DFT results

Within HSE06, Co4La2SbAs3 in Amm2 (remark: doubtful: the cell isn't fully relaxed) is found to have a net magnetic moment μ of 0.7 μB per atom. CoFBr in P21/m was studied in LDA, where its net magnetic moment μ equals 1.0 μB per atom. Fe2Sb in P4/nmm was studied in PBEsol, where its net magnetic moment μ equals 1.5 μB per atom. Within rSCAN, VNb2Pt in P42/mmc is found to have a net magnetic moment μ of 0.2 μB per atom. MnS2 in R-3m (+3.6% equibiaxial strain in (0001)) was studied in rVV10, where its net magnetic moment μ equals 1.0 μB per atom. GaRhCo5Mo in Pmmm was studied in LDA, where its net magnetic moment μ equals 0.0 μB per atom. Fe2Pd4CuPt in Cmmm (at 16 GPa) was studied in r²SCAN, where its net magnetic moment μ equals 1.0 μB per atom. VFeCoGa in F-43m (+1.6% biaxial strain in the (001) plane, other dimensions held) was studied in PBEsol+SOC, where its net magnetic moment μ equals 0.2 μB per atom. Within HSE06, ZnFe3 in Cmmm is found to have a net magnetic moment μ of 2.1 μB per atom. PtNiRh10 in I4/mmm was studied in WC, where its net magnetic moment μ equals 0.0 μB per atom. Within PBEsol, RhFe2 in Fd-3m is found to have a net magnetic moment μ of 1.4 μB per atom. Within PBEsol, Ir5Fe in Cmmm ([100] axis strained by +2.4%, remaining dimensions unchanged) is found to have a net magnetic moment μ of 0.0 μB per atom. Within HSE06, Ru3FeSc4 in Im-3m is found to have a net magnetic moment μ of 0.4 μB per atom. Within WC, PtMn in P4/mmm is found to have a net magnetic moment μ of 0.0 μB per atom. NiAuO2 in P63/mmc was studied in PBEsol+SOC, where its net magnetic moment μ equals 0.2 μB per atom. Within optB86b-vdW, Cu2RhPt in Cmmm (same cell size and shape as PtAgCu2) is found to have a net magnetic moment μ of 0.0 μB per atom. AgCo3C in Pm-3m was studied in PBEsol, where its net magnetic moment μ equals 0.4 μB per atom. Within mBEEF, FeCaSrBaSe6 in F-43m is found to have a net magnetic moment μ of 0.4 μB per atom. SnMnS4 in P2/m (strained +3% in shear between [010] and [001]) was studied in HSE06, where its net magnetic moment μ equals 0.5 μB per atom. Zr2VSe5S in Cm was studied in r2SCAN+D3(BJ), where its net magnetic moment μ equals 0.1 μB per atom. Within WC, NiRhCoAl in Pmmm is found to have a net magnetic moment μ of 0.5 μB per atom. Within HSE06, CuPtCo in P4/nmm is found to have a net magnetic moment μ of 0.8 μB per atom. Within r2SCAN+rVV10, Sn3Fe4 in I4/mmm is found to have a net magnetic moment μ of 1.5 μB per atom. CoCu2 in C2/m was studied in LDA, where its net magnetic moment μ equals 0.5 μB per atom. CoMnYGe2 in F222 was studied in TM, where its net magnetic moment μ equals 0.7 μB per atom. Ba2OsBiO6 in R-3 (at 1.5 GPa) was studied in PBEsol (remark: not the ground state), where its net magnetic moment μ equals 0.3 μB per atom. Within r2SCAN+rVV10, AlCoGe in P4/nmm is found to have a net magnetic moment μ of 0.2 μB per atom. Fr2Mn2BrCl5 in Amm2 (+1.6% uniaxial strain along [100]) was studied in r2SCAN+rVV10 (remark: not the ground state), where its net magnetic moment μ equals 1.0 μB per atom. Within LDA (VWN)+U, FeScBa2O6 in Fm-3m (remark: not the ground state) is found to have a net magnetic moment μ of 0.3 μB per atom. Within LDA+U, TlGdS2 in R-3m is found to have a net magnetic moment μ of 1.8 μB per atom. CrTe2 in Pa-3 was studied in HISS, where its net magnetic moment μ equals 1.3 μB per atom. Measurements on CrTe2 (P-3m1) find a saturation moment per atom of 0.7 μB (magnetisation). Within PBEsol, BaMnGe in P4/nmm (-1% biaxial strain in the (100) plane) is found to have a net magnetic moment μ of 0.8 μB per atom.